Relaxed structures from a DFT study of 2H-WSe2 (P63/mmc) with F on 2.08% of the Se sites (6.7×10²⁰ cm⁻³); bulk layered crystal, periodic array of neutral dopants, at the undoped r2SCAN+rVV10 lattice

They can include metastable forms, forms that only their symmetry keeps from distorting, and reference structures, such as a clean host or a free molecule. Many lattices were held, and may come from another functional.

A doped cell (1 F, 47 Se and 24 W atoms, net moment 0.9 μB), relaxed in r2SCAN+rVV10 on the undoped crystal's lattice:
72
Lattice="-9.9001 -5.7158 0 -9.9001 5.7158 0 0 0 -13.1509" pbc="T T T"
Se -11.55 -4.762 -11.532
Se -8.25 -4.763 -11.53
Se -13.2 -1.905 -11.528
Se -9.9 -1.905 -11.528
Se -6.6 -1.905 -11.528
Se -3.301 -1.906 -11.532
Se -14.85 0.952 -11.528
Se -11.55 0.952 -11.53
Se -8.25 0.952 -11.528
Se -4.95 0.953 -11.53
Se -9.899 3.81 -11.532
Se -6.6 3.81 -11.528
W -9.902 -3.812 -9.861
W -6.601 -3.811 -9.859
W -14.85 -0.953 -9.859
W -11.55 -0.952 -9.859
W -8.25 -0.953 -9.859
W -4.948 -0.953 -9.861
W -1.65 -0.953 -9.866
W -13.199 1.908 -9.861
W -9.901 1.908 -9.861
W -6.6 1.905 -9.859
W -3.298 1.903 -9.861
W -8.253 4.763 -9.861
Se -8.252 -4.764 -8.192
Se -13.199 -1.907 -8.192
Se -9.901 -1.907 -8.192
Se -6.598 -1.905 -8.192
Se -3.295 -1.902 -8.191
Se -1.65 0.946 -8.191
Se -14.849 0.954 -8.192
Se -11.55 0.955 -8.192
Se -8.251 0.954 -8.192
Se -4.948 0.952 -8.192
Se -9.905 3.814 -8.191
Se -6.602 3.811 -8.192
Se -9.936 -3.86 -4.952
Se -6.617 -3.821 -4.963
Se -14.85 -0.953 -4.973
Se -8.25 -0.953 -4.973
Se -4.889 -0.959 -4.952
Se -11.55 -0.933 -4.963
Se -6.583 1.895 -4.963
Se -3.264 1.856 -4.952
Se -13.176 1.961 -4.952
Se -9.925 1.961 -4.952
Se -8.311 4.756 -4.952
F -1.65 -0.953 -4.616
W -8.275 -4.778 -3.286
W -13.197 -1.904 -3.302
W -9.903 -1.904 -3.302
W -6.6 -1.909 -3.302
W -4.925 0.938 -3.286
W -14.853 0.954 -3.302
W -11.55 0.982 -3.286
W -8.247 0.954 -3.302
W -6.6 3.807 -3.302
W -3.256 -1.88 -3.244
W -1.65 0.901 -3.244
W -9.944 3.836 -3.244
Se -13.18 -3.805 -1.616
Se -9.921 -3.805 -1.616
Se -6.607 -3.814 -1.634
Se -14.85 -0.953 -1.633
Se -8.25 -0.953 -1.633
Se -4.945 -0.973 -1.616
Se -11.55 -0.945 -1.634
Se -13.216 1.92 -1.616
Se -9.885 1.92 -1.616
Se -6.593 1.901 -1.634
Se -8.255 4.742 -1.616
Se -1.65 -0.953 -1.55

A doped cell (1 F, 47 Se and 24 W atoms, net moment 1 μB), relaxed in r2SCAN+rVV10 on the undoped crystal's lattice:
72
Lattice="-9.9001 -5.7158 0 -9.9001 5.7158 0 0 0 -13.1509" pbc="T T T"
Se -8.255 -4.763 -11.529
Se -13.204 -1.906 -11.529
Se -9.905 -1.907 -11.529
Se -6.605 -1.907 -11.529
Se -3.306 -1.907 -11.532
Se -14.855 0.951 -11.529
Se -11.556 0.951 -11.529
Se -8.253 0.951 -11.529
Se -4.954 0.952 -11.53
Se -1.655 0.953 -11.532
Se -9.903 3.809 -11.533
Se -6.603 3.809 -11.528
W -9.907 -3.813 -9.86
W -6.605 -3.812 -9.86
W -14.855 -0.954 -9.859
W -11.554 -0.954 -9.86
W -8.255 -0.954 -9.86
W -4.954 -0.954 -9.861
W -1.655 -0.954 -9.867
W -13.205 1.906 -9.86
W -9.905 1.905 -9.862
W -6.604 1.904 -9.86
W -3.304 1.903 -9.86
W -8.256 4.761 -9.861
Se -8.256 -4.766 -8.192
Se -13.204 -1.907 -8.192
Se -9.905 -1.907 -8.191
Se -6.604 -1.907 -8.192
Se -3.3 -1.904 -8.193
Se -1.656 0.945 -8.192
Se -14.855 0.952 -8.191
Se -11.554 0.953 -8.192
Se -8.256 0.952 -8.192
Se -4.954 0.951 -8.192
Se -9.91 3.811 -8.192
Se -6.606 3.81 -8.191
Se -9.921 -3.863 -4.961
Se -8.25 -0.952 -4.965
Se -4.929 -0.95 -4.965
Se -14.847 -0.947 -4.967
Se -11.541 -0.935 -4.959
Se -16.508 1.893 -4.959
Se -3.288 1.89 -4.966
Se -13.162 1.956 -4.961
Se -6.592 1.904 -4.941
Se -9.903 1.966 -4.927
Se -8.301 4.74 -4.927
F -1.954 -0.774 -4.612
W -16.485 -1.893 -3.278
W -13.193 -1.907 -3.304
W -9.896 -1.923 -3.305
W -6.592 -1.906 -3.303
W -3.279 -1.865 -3.287
W -18.163 0.932 -3.282
W -8.25 0.939 -3.277
W -4.926 0.942 -3.286
W -1.671 0.919 -3.287
W -14.83 0.963 -3.306
W -11.535 0.979 -3.283
W -9.809 3.762 -3.151
Se -13.175 -3.808 -1.621
Se -9.927 -3.822 -1.631
Se -11.543 -0.954 -1.637
Se -8.243 -0.979 -1.627
Se -4.936 -0.971 -1.621
Se -18.083 -0.94 -1.553
Se -14.821 -0.941 -1.628
Se -9.876 1.847 -1.553
Se -16.492 1.903 -1.636
Se -13.201 1.939 -1.632
Se -6.582 1.898 -1.621
Se -11.52 4.749 -1.612
